* ordered AlAs0.5Sb0.5 (R3m), biaxially strained by +1.5% in the (0001) plane, cell otherwise fixed: PBE+D3(BJ) (remark: without LO-TO splitting) highest optical phonon frequency at Γ 352 cm⁻¹
* Co2Ru3Si10 (I4/mmm): r²SCAN+rVV10 near-Fermi-level density of states (DOS, window half-width ≈ 0.4 eV) 0.424 states/eV per atom
* NaAuCo2O3 (P212121): PBE+U a-axis lattice constant 6.088 Å, lattice parameter b 6.392 Å, c lattice constant 10.17 Å
* indium (In) (Pm-3m): r²SCAN+D3(BJ) average volume per atom 27.6 Å^3/atom [observed: In (I4/mmm): volume = 26.14 Å³/atom (diffraction)]
* AlSiGeNbO8 (I-4m2): r2SCAN electron effective mass 1.91 mₑ
* Li3EuAl8 (Cmmm): PBE+U a-axis lattice constant 4.534 Å, lattice parameter b 7.766 Å, c lattice constant 13.43 Å
* Al2NP (P3m1): PET-MAD-S 1.6 (machine-learned potential) bulk elastic modulus 122 GPa
* ordered Sc0.5Al0.5N (P3m1): PBE0 calculated direct gap E_g,dir 5.424 eV
* WNbCSi (R3m): r2SCAN average volume per atom 13.6 Å^3/atom
* CdZn2Se3 (Cm), ordered variant in Cm: PET-MAD-S 1.6 (machine-learned potential) average volume per atom 24.7 Å^3/atom
* PbZrTe3 (P63/mmc): PW91 (remark: doubtful: it includes the strain energy of another functional's geometry) formation enthalpy -0.39 eV per atom
* spinel CoNi2O4 (Fd-3m): r2SCAN average volume per atom 9.7 Å^3/atom
* GeSi2 (I-4m2): GFN1-xTB (tight binding) bulk elastic modulus 80 GPa
* molybdenum mononitride (MoN) (P63/mmc): LDA near-Fermi-level density of states (DOS, window half-width ≈ 0.2 eV) 0.401 states/eV per atom
* CoPt (Pm-3m): SevenNet-l3i5 (machine-learned potential) (remark: without LO-TO splitting) highest optical phonon frequency at Γ 196 cm⁻¹
* Ba2SrTi3O9 (P4/mmm): PBE+rVV10L calculated direct gap E_g,dir 1.964 eV
* Sr2BN2Br (R-3m), -1% biaxial strain in the (0001) plane: r²SCANh calculated energy band gap 3.66 eV
* ReSSe (P63mc): PBE+D3(BJ) elastic stiffness coefficient c33 66.79 GPa, elastic stiffness coefficient c44 20.41 GPa
* Ag2Cu3NiSn2 (Amm2), (001) plane strained biaxially by +1%: PBEsol a-axis lattice constant 4.413 Å, lattice parameter b 5.566 Å, c lattice constant 9.914 Å, ρ 9.581 g/cm^3, mean nearest-neighbour distance 2.670 Å, shortest Ni nearest-neighbour distance 2.661 Å
* ordered SrHf0.5Ti0.5O3 (P4/mmm), +1% uniaxial deformation along [100], cell otherwise fixed: PBEsol energy difference ΔE with respect to the unstrained lattice 1.138 meV per atom, applied uniaxial stress (σ > 0 for tension) 3.110 GPa
* Ga2InP3 (P3m1), (0001) plane strained biaxially by -0.75%: GLLB-SC electron effective mass 0.12 mₑ
* ordered Cd0.5Zn0.5S (P3m1): PET-OMat-S (machine-learned potential) average volume per atom 23.1 Å^3/atom
* TaNbO5 (Pm): PBEsol (remark: doubtful) electron effective mass 0.51 mₑ
* ZrGe3O8 (Pm): HSE06 calculated direct gap E_g,dir 5.236 eV